* Ga3AlN2Sb2 (space group Cmm2): DFT (PBEsol) lowest optical phonon at the zone centre (negative if imaginary) -251.8 cm⁻¹
* Ca2Cu4Te3Se (space group Cm), at 1.5 GPa: SevenNet-l3i5 (machine-learned potential) lowest optical phonon at the zone centre (negative if imaginary) 30.81 cm⁻¹
* Mg2Ga2PN (space group Imma): r2SCAN meta-GGA volume 16 Å³/atom
* Mg2Cd3S5 (space group R3m): DFT (PBEsol) volume 24 Å³/atom
* Po3TeSe8 (space group P2/m): rVV10 volume 30 Å³/atom
* ScHfSn (space group P4/nmm): PET-OMat-S (machine-learned potential) (remark: without LO-TO splitting) top optical phonon 200 cm-1
* LiSi2P3 (space group Imm2), +1.5% shear strain between [001] and [100]: HSE06 hybrid DFT calculated band gap 0.8 eV
* Hf2SnS2Se4 (space group P3m1), -1% uniaxial strain along [11-20]: HSE06+D3(BJ) (remark: without LO-TO splitting) top optical phonon 348 cm-1
* ScFClI (space group R3m): r²SCAN+D3(BJ) energy of formation -2.7 eV/atom
* magnesium sulphate (space group F-43m): HSE06 hybrid DFT (remark: doubtful: it includes the strain energy of another functional's geometry) energy relative to the Cmcm structure 15.61 meV/atom
* hexagonal-diamond germanium, under biaxial strain of -1.2% in the (11-20) plane: vdW-DF3-opt2 volume 23 Å³/atom; vs measured: unstrained Ge (Fd-3m): volume 22.64 Å³/atom (298 K, diffraction)
* Ba6PtAg (space group Amm2): r2SCAN meta-GGA (remark: without LO-TO splitting) top optical phonon 94 cm-1
* Rb3BiF6 (space group R3): vdW-DF-cx volume 22 Å³/atom
* BSi2P (space group I-42d), at p = 2 GPa: PBEsol+D3 lowest optical phonon at the zone centre (negative if imaginary) 189.7 cm⁻¹
* Ta2CdC (space group P6_3/mmc): PET-MAD-S 1.6 (machine-learned potential) shear modulus (Hill average) 90.29 GPa, Young's modulus (Hill average) 231.4 GPa, elastic constant C11 297.5 GPa, elastic constant C12 109.1 GPa, elastic constant C13 116.5 GPa, elastic constant C33 311.3 GPa
* gallium antimonate (space group P2/c): r2SCAN meta-GGA (remark: doubtful) hole mass (harmonic mean over directions) 4.826 m_e
* Ag2ZnGeS3Se (space group Cm): HSE12s calculated band gap 1.6 eV
* VIrPb (space group F-43m): HSE06 hybrid DFT calculated band gap 1.3 eV
* Ti2V3Mn (space group R-3m): MACE-MPA-0 (machine-learned potential) shear modulus (Hill average) 63.50 GPa, Young's modulus (Hill average) 167.6 GPa, elastic constant C11 221.6 GPa, elastic constant C12 92.57 GPa, elastic constant C13 125.1 GPa, elastic constant C33 291.3 GPa
* FrLi3S2 (space group P-3m1): DFT (PBEsol) hole mass (harmonic mean over directions) 2.424 m_e, shear modulus (Hill average) 4.14 GPa, Young's modulus (Hill average) 10.68 GPa, elastic constant C11 16.13 GPa, elastic constant C12 7.98 GPa
* CsRbK2MgAs2 (space group R3m): r2SCAN meta-GGA hole mass (harmonic mean over directions) 1.726 m_e
* Li2MgZnH6 (space group R3), at 6 GPa: GW (G0W0@PBE) calculated band gap 4.4 eV
* InGaAl2N4 (space group P-42m): r2SCAN meta-GGA energy of formation -0.9 eV/atom
* Rb3AgTe (space group P6_3/m): SevenNet-l3i5 (machine-learned potential) volume 44 Å³/atom
* FrCs3Pt2H4 (space group Amm2): DFT (PBEsol) highest zone-centre vibration of the computed cell 1976 cm⁻¹, energy of mixing from Fr2PtH2 and Cs2PtH2 in the I4/mmm structure 0.444 meV/atom
* Sr2LaBiO6 (space group R-3): HISS mean electron mass 0.62 m_e
* Ti2CuAg3 (space group P-6m2): EAM (force field) volume 17 Å³/atom
* Mg2CdTeSe2 (space group P21): WC volume 29 Å³/atom
* SrAu2CuGe (space group Imm2): r2SCAN meta-GGA density 9.801 g/cm³, mean distance to the nearest neighbour 2.656 Å, lattice constant a 4.492 Å, lattice constant b 4.566 Å, lattice constant c 10.20 Å, mean distance from the Cu site to its 4 nearest neighbours 2.614 Å
* HfNbC2 (space group P-6m2): r²SCAN+SOC volume 14 Å³/atom
* stannite copper cadmium germanium selenide, under biaxial strain of -3.6% in the (001) plane: HSE06 hybrid DFT volume 23 Å³/atom
* AgCuMgSiTe4 (space group I-4), at the lattice parameters of AgCuCdSiTe4: r2SCAN meta-GGA (remark: without LO-TO splitting) top optical phonon 346 cm-1